Calculated properties

Compound, Symmetry, System, expt., Theory, Calculated Eg [eV]
B2NP, "R3m, No. 160", +0.75% (0001) biaxial strain, -, HSE06, 1.12
Ni3In2Te2, R-3m, -, -, vdW-DF3-opt1, 0.00
anti-Ruddlesden–Popper Bi2Ca4O, -, shear strain of +6.75% between the [001] and [110] directions, -, HSE06, 1.27
cotunnite HfO2, Pnma, -1.2% biaxial strain in the (001) plane, unstrained HfO2 (phase not stated): band gap 5.9 eV, evGW0@r2SCAN, 4.95
TiSO, P21212, -, -, HISS, 1.59
BaCoFeP2, "I-4m2, No. 119", -, -, rMS-RPBEl, 0.00
Ba2LaO6Zr, "C2/m, No. 12", -, -, HSE06, 0.00
HgSTe4Zn4, "R3m, No. 160", -, -, HSE06, 0.65
D022 tantalum trialuminide, -, -0.5% (100) biaxial strain, "unstrained TaAl3 (I4/mmm): band gap 0 eV (metallic, no gap)", HSE06, 0.00
Ti2CuAl3, R-3m, -, -, r2SCAN+D3(BJ)-ATM, 0.00
AlAs3Ga3Sb, "Amm2, No. 38", -, -, GW (G0W0 from HSE06), 0.92
Ag3Ga, "Pm-3m, No. 221", -, -, PBEsol, 0.00
2H-SiC, P63mc, -, band gap 3.33 eV (optical), HSE06, 3.24
N2TiW, "P-6m2, No. 187", -, -, PBEsol+DMFT, 0.00
AuPd2Pt, "P4/mmm, No. 123", -, -, HSEsol, 0.00
Rb2Mg2H4ClF, I4/mmm, -, -, HSE06, 3.08
Sr6Ca2N4Se, R3m, -, -, r2SCAN+D4, 0.48
As2BaHfO8, "C2/m, No. 12", -, -, WC, 4.23
Cs3F6Ga, "P-1, No. 2", -, -, HSE06, 8.23
BaSr2MgSi2O8, P-3m1, -, -, LDA, 5.10
BaCdO2, "R-3m, No. 166", -, -, HLE16, 2.79
alpha-tin, -, -1% (111) biaxial strain, "unstrained Sn (α, Fd-3m): band gap 0.0 eV (300 K)", optB88-vdW, 0.00
K4IClBr2, I-4, "+2.25% biaxial strain in the (001) plane, other dimensions held", -, HSEsol, 4.89
Ca4S3Se, "P4/mmm, No. 123", -, -, HSE06, 3.26